Computed values

Calculations on BeBrCl in Cmc21 with r2SCAN, of the electrons alone, at long wavelengths yield a linear birefringence of 0.093 and a refractive index n of 1.747.
Calculations on Nb₅Ge₂B in I4/mcm, no. 140 with r2SCAN yield an enthalpy of formation of -0.54 eV atom⁻¹.
Calculations on Bi₂O₂(TeO₃) in Cmc2₁, no. 36 with r2SCAN+rVV10 yield a cell volume per atom of 15.5 Å3/atom. Experimentally, Bi2O2(TeO3) (Aem2) has a volume of 16.48 Å³/atom (diffraction).
Calculations on Ba₄PtS₃ in Pm-3m, no. 221 with r2SCAN yield an enthalpy of formation of -2.01 eV atom⁻¹.
With r2SCAN, we obtain for AuCd in P-6m2, no. 187 a density of 13.44 g/cc, a cohesive energy of 2.38 eV atom⁻¹ and a total DOS at the Fermi energy of 0.282 per eV per atom. When AuCd (trigonal, P31m) is measured, the density is 14.02 g/cm³ (298 K, X-ray density, X-ray diffraction).
Calculations on beta-LiPb in Pm-3m with r2SCAN yield a net magnetization of 0.00 μB per atom.
With r2SCAN, we obtain for KPb₂ in Imma, no. 74 an enthalpy of formation of -0.25 eV atom⁻¹.
With r2SCAN+rVV10, we obtain for LiPb2SbTe4 in R-3m a cell volume per atom of 31.5 Å3/atom.
With r2SCAN, we obtain for Li₄SiS₄ (lithium orthothiosilicate) in Pnma, no. 62 a density of 1.87 g/cc, a signed distance to the hull of all other phases (positive above) of -32 meV per atom and a cohesive energy of 3.87 eV atom⁻¹. In the lab, it shows a density of 1.864 g/cm³ (orthorhombic, calculated from X-ray cell).
Calculations on Li₃Ag₃Pb₂ in R3m, no. 160 with r2SCAN yield a net magnetization of 0.00 μB per atom.
Calculations on the (104) CaPd₂Si₂ surface in I4/mmm, no. 139 with r2SCAN yield a specific surface energy of 1.20 J/m².
With r2SCAN, we obtain for KHCO₃ (potassium bicarbonate) in P1, no. 1 an electronic contribution to the dielectric constant of 2.17, a frequency of the lowest-lying optic mode at the zone centre of 108 cm-1, a top of the phonon spectrum at Γ with the LO–TO correction applied of 3423 cm-1 and an average frequency of the IR-active modes of 142 cm-1.
Calculations on Li₈Zr₅S₁₄ in C2/m, no. 12 with r2SCAN yield a density of 3.19 g/cc, a signed distance to the hull of all other phases (positive above) of 23 meV per atom and a cohesive energy of 4.77 eV atom⁻¹.
With r2SCAN, we obtain for TiNbIn in P6₃/mmc, no. 194 a density of 7.67 g/cc, a signed distance to the hull of all other phases (positive above) of -7 meV per atom and a total DOS at the Fermi energy of 0.48 per eV per atom.
Calculations on CdAlCl4 in R-3 with r2SCAN+D4 yield a cell volume per atom of 27.4 Å3/atom.
Calculations on K3TlF4 in Pm-3m with r2SCAN yield a lowest optical phonon frequency of -38 cm-1.
With r2SCAN+rVV10, we obtain for Lu₈Te in P-62m, no. 189 a ħω_p (max) of 4.02 eV and a ratio of the highest to the intermediate plasma energy ħω_p of 2.4.
Calculations on Rb₄Ta₃SbO₁₂ in R-3m, no. 166 with r2SCAN yield a density of 6.54 g/cc, a signed distance to the hull of all other phases (positive above) of 11 meV per atom and a cohesive energy of 5.74 eV atom⁻¹.
Calculations on Sr₂IrSiC₆ in P-6m2, no. 187 with r2SCAN yield a flat-surface absorptance averaged over the solar spectrum of 45 %, a plasmonic figure of merit −ε′/ε″ at 633 nm of 1.58, an optical reflectance for 633 nm light of 67 %, a daylight transmittance at a film thickness of 10 nm of 64 % and a difference in %R between polarizations (λ = 633 nm) of 60 points.
With r2SCAN+rVV10, calibrated, we obtain for KSn(SO₄)F in P-1, no. 2 an IS (119Sn) of 3.67 mm/s.
With r2SCAN, we obtain for Sr₃(BO₃)P in P6₃/mmc, no. 194 a cell volume per atom of 19.1 Å3/atom. Measurements on Sr3(BO3)P (P63/mmc) find a volume of 19.02 Å³/atom (diffraction).
With r2SCAN, we obtain for Na₂CuP in Cmcm, no. 63 an enthalpy of formation of -0.47 eV atom⁻¹.
With HSE06+D3, we obtain for NaZrCl₄ in P-1, no. 2 a calculated electronic band gap of 1.44 eV.
With r2SCAN, we obtain for KBiF4 in P21/m an enthalpy of formation of -2.77 eV atom⁻¹.